DFT results

Formula  Symmetry  System  Functional  Remark  Result  measured
TiGeSi₂O₈  Immm  -2% biaxial strain in the (100) plane  rSCAN  doubtful: the result may have an error that comes from the set-up or the analysis  average electron effective mass 1.16 m₀  -
wurtzite CdS  P63mc  -  DFT-PBE  without LO-TO splitting  highest optical phonon frequency at Γ 282 cm^-1  CdS (F-43m): highest zone-centre phonon = 246 cm⁻¹ (film, 4.1 nm, 100 K, in situ resonant Raman)
Ni2AgSn  Fm-3m  -  DFT (LDA)  -  DOS near E_F (about ±0.2 eV) 0.554 states/eV per atom; average Fermi velocity 6.269 10⁵ m/s  -
Hf2NS  P4/mmm  -  rSCAN  -  computed bandgap 0.00 eV  -
Ag2CaSiO4  I-42m  -  SevenNet-0 (machine-learned potential)  -  lowest zone-center optical phonon frequency (negative if imaginary) 60.72 cm^-1  -
CoNiSi₄  C2/m  +6.75% shear strain between [010] and [001]  DFT-PBEsol  -  average distance from each atom to its closest neighbor 2.279 Å; minimum first-shell coordination distance d_min of Co 2.266 Å; maximum distance from Co to its first-shell neighbors 2.339 Å  -
V5HfCN5  P3m1  -  GFN1-xTB (tight binding)  without LO-TO splitting  highest optical phonon frequency at Γ 563 cm^-1  -
InAlO₃  Pm3̄m  -  DFT-PBE  -  length of lattice vector a 3.712 Å; density 6.161 g/cm3; average distance from each atom to its closest neighbor 2.010 Å; minimum first-shell coordination distance d_min of In 2.625 Å; maximum distance from In to its first-shell neighbors 2.625 Å  -
Ti2CO6  C222  -  DFT-PBE  -  V/N 15.4 Å^3/atom  -
ZrSn3S8  -  sheet  DFT-PBEsol  -  EA 5.88 eV  -
ordered Cd₀.₅Zn₀.₅S  P3m1  +2% uniaxial strain along [0001]  DFT-PBEsol  without LO-TO splitting  highest optical phonon frequency at Γ 317 cm^-1  -
In3Al2As5  Cm  +0.75% biaxial strain in the (001) plane  DFT-r2SCAN  -  length of lattice vector a 13.99 Å; unit-cell edge length b 4.221 Å; c 10.27 Å; density 4.887 g/cm3; average distance from each atom to its closest neighbor 2.534 Å; minimum first-shell coordination distance d_min of In 2.622 Å  -
HfZrN2  P4/nmm  -  DFT-PBE  -  elastic stiffness constant C33 542.1 GPa; elastic stiffness constant C44 118.2 GPa; ν_VRH 0.251; polycrystalline P-wave velocity 6.671 km/s; isotropic aggregate V_S 3.847 km/s; θ_D from the mean sound velocity 556.3 K  -
SrPd₂Sb₂  I4/mmm  at 8 GPa  TPSS  -  V/N 21.8 Å^3/atom  -
Sn3SiC4  P-43m  +1.2% biaxial strain in the (001) plane  DFT-PBE  -  V/N 14.9 Å^3/atom  -
MgCdSe2  P3m1  P3m1 order with 25% unlike pairs  DFT-PBE  -  V/N 28.4 Å^3/atom  -